First-principles data

Compound	Space group	Case	experimental value	Theory	Remark	Result
CsCl-type RuAl	-	-	volume = 13.39 Å³/atom (diffraction)	revPBE	-	volume 13.8 Å3/atom
TaWCo6	P-6m2	-	-	PBE	-	volume 11.8 Å3/atom
La	I4/mmm	-	-	PBEsol	-	mean density of states in a window of roughly ±0.2 eV centred on E_F 1.939 states/eV per atom; mean carrier speed at the Fermi energy 4.077 10⁵ m/s
CdAlS2Cl	P2/m	-	-	LDA	-	transverse elastic wave velocity in the polycrystal 2.414 km/s; Θ_D (elastic) 289.0 K
K2PtF6	P-3m1	-	-	PBE	doubtful	directionally averaged hole effective mass (harmonic mean) 4.581 m_e
MgAg2	P6_3/mmc	-	-	PBEsol	-	E − E(Fd-3m) 0.20 meV atom⁻¹
AlI3O9	P6_3	-	-	PBEsol	-	ε(0) 9.7
HfZr4O10	R-3m	-	-	PBE	-	enthalpy of formation -3.41 eV/atom
PtAgCu3	R3m	-	-	LDA	-	enthalpy of formation 0.01 eV/atom
CdHgSe2	P-4m2	+1% biaxial strain in the (001) plane	-	r2SCAN	doubtful: so small a gap may close between the k-points	theoretical VBM–CBM gap 0.09 eV
PbGeSi2O8	C2	-	-	r2SCAN	-	mean bond length between the Pb site and its 4 nearest neighbours 2.063 angstrom
cubic CsPbBr3	Pm-3m	at 2 GPa	-	HSE06@PBE	-	theoretical VBM–CBM gap 1.82 eV
HfZr	P-6m2	-	-	r2SCAN	-	mean density of states in a window of roughly ±0.2 eV centred on E_F 0.751 states/eV per atom; mean carrier speed at the Fermi energy 3.738 10⁵ m/s
Sr2InSbO6	P4/mmm	-	Sr2InSbO6 (P21/c): optical gap = 4.0 eV (roughly, leaving aside a weak absorption at lower energies, at room temperature, by diffuse reflectance, on a powder)	r2SCAN	-	theoretical direct band gap 2.237 eV
AgTi2MnF10	Fddd	-	-	PBE+U	-	maximum spin magnetic moment on a single atom 4.680 Bohr magnetons
WMoO6	P4/mmm	-	-	PBEsol	-	B_0 236 GPa
Cs2RhCl3I3	R3m	-	-	PBEsol	doubtful: the smearing may have much effect on the result	net spin moment 0.11 μB per atom
Hf2ZrS2Se4	-	sheet, -1% biaxial strain in its plane	-	HSE06@PBE	-	theoretical VBM–CBM gap 1.38 eV
Mg3Zn2Cd3Te8	Pm	-	-	PET-OMat-S (machine-learned potential)	-	enthalpy of formation -0.61 eV/atom
cubic HfO2	Fm-3m	-	volume = 11.15 Å³/atom (diffraction)	MS2	-	volume 10.6 Å3/atom
InGaS2	-	ultrathin sheet	-	HSE06	-	theoretical direct band gap 3.197 eV
HfZrTi2O8	C2/m	-	-	PBEsol	doubtful	directionally averaged hole effective mass (harmonic mean) 0.868 m_e
Nb3WO8	P2/m	-	-	r2SCAN	-	d_min(Nb–first shell) 1.998 angstrom; distance from Nb to its farthest first-shell neighbor 2.087 angstrom
Ti6CN5	P-3m1	on the lattice of Hf6CN5	-	PBE	-	mean density of states in a window of roughly ±0.4 eV centred on E_F 0.529 states/eV per atom
pyrochlore Y2Mn2O7	-	+0.75% biaxial strain in the (001) plane	-	PBEsol	-	effective mass of electrons 1.09 m_e
Lu2YAlO6	I4/m	on the lattice of Lu2ScAlO6	-	TPSS	doubtful	directionally averaged hole effective mass (harmonic mean) 1.734 m_e
MgZnSe2	Fd-3m	-	-	LDA	-	total energy with respect to the R-3m-ordered phase -0.023 meV atom⁻¹
SnCoPF	P4/mmm	-	-	PBE	-	net spin moment 0.51 μB per atom
Bi2Te3	R-3m	-	formation enthalpy = -77.4 kJ/mol, or -0.16 eV/atom (298 K)	LDA	doubtful: it includes the strain energy of another functional's geometry	enthalpy of formation -0.20 eV/atom
Pt2Si	Pnnm	-	Pt2Si (I4/mmm): density = 16.268 g/cm³ (X-ray)	PBEsol	-	mass density 15.54 g/cm^3; average nearest-neighbor distance 2.421 angstrom; a-axis lattice constant 4.380 angstrom; cell parameter along the b axis 7.297 angstrom; unit-cell parameter c 2.796 angstrom; mean bond length between the Pt site and its 10 nearest neighbours 2.715 angstrom
Y2Sc3N5	R-3m	-4.5% biaxial strain in the (0001) plane	-	PET-OMat-S (machine-learned potential)	-	strain energy E_s 71.84 meV atom⁻¹; average in-plane stress (tensile positive) -21.28 GPa
W2Si	I4/mcm	-	-	revPBE	-	mean density of states in a window of roughly ±0.2 eV centred on E_F 0.550 states/eV per atom